Computed values

Task: estimate the r²SCAN result for K2Cu2STe (Amm2).
Answer: mean electron mass 0.36 m_e

Q: What does HSE06 give for BaLaZnNbO6 (P1) (uniaxial strain ∥ [001]: -1%)?
A: The calculated band gap is 4.87 eV.

Q: What does PET-MAD-S 1.6 (machine-learned potential) give for ScHf3C2Te2 (P-3m1) (17% unlike-species pairs, P-3m1 ordering)?
A: The energy of formation is -1.02 eV/atom.

Q: What does HSE06+D3(BJ) give for gray As (R-3m) (under 2 GPa)?
A: The density of states within about 0.2 eV of the Fermi level is 0.037 states/eV per atom.

In the lab, unstrained AsSe (P21/c) shows a volume of 26.65 Å³/atom (diffraction).
Q: What does r²SCAN+D3(BJ) give for AsSe (P21/c) (uniaxial strain ∥ [010]: -1%)?
A: The volume is 26.7 Å³/atom.

Task: estimate the r²SCAN result for MoFeIr2 (P4/mmm).
Answer: lattice constant a 3.780 Å, lattice constant c 3.774 Å, density 16.51 g/cm³, mean distance to the nearest neighbour 2.671 Å, shortest distance from Mo to its first shell of neighbours 2.671 Å and longest distance from Mo to its first shell of neighbours 2.673 Å

Q: What does WC give for Ru2CoSn (F-43m)?
A: The net moment is 0.81 μB/atom.

Q: What does OFR2 give for MoRu4Co3 (Cmm2) (under 4.5 GPa)?
A: The density of states within about 0.2 eV of the Fermi level is 1.007 states/eV per atom, the spin polarisation near the Fermi level is -2.18 % and the largest spin moment on one atom is 0.888 μB.

Q: What does HSE06 give for PbSn2HgSe4 (Imma) (46% unlike-species pairs, Imma ordering) (remark: doubtful: it includes the strain energy of another functional's geometry)?
A: The energy of formation is -0.36 eV/atom.

Q: What does r²SCAN give for Zr3Pd4Sb2As2 (I-42m)?
A: The calculated band gap is 0.54 eV.

Q: What does HSE06 give for Ga6P2AsSb3 (P3m1)?
A: The calculated band gap is 0.28 eV.

Q: What does rev-vdW-DF2 give for H4NiO2I2 (Pmna) (under 2.5 GPa)?
A: The reflectance at 589 nm is 25.43 %, the refractive index at 589 nm is 2.333, the extinction coefficient at 589 nm is 1.186 and the extinction coefficient at 193 nm is 1.212.

Q: What does EAM (force field) give for AuAl8 (I4/mmm)?
A: The lowest optical phonon at the zone centre (negative if imaginary) is 90.22 cm⁻¹.

Q: What does HSE12 give for PdRh3Ni4As2P2 (P1)?
A: The calculated band gap is 0.00 eV.

In the lab, unstrained NiWO4 (P2/c) shows a volume of 10.65 Å³/atom (diffraction).
Task: estimate the r²SCAN result for NiWO4 (P2/c) (+4.5% uniaxial strain along [010]).
Answer: volume 10.8 Å³/atom

Q: What does HSE06+D3 give for PbZnTe2 (R3m) ((0001) biaxial strain, ε = -1%)?
A: The volume is 34.8 Å³/atom.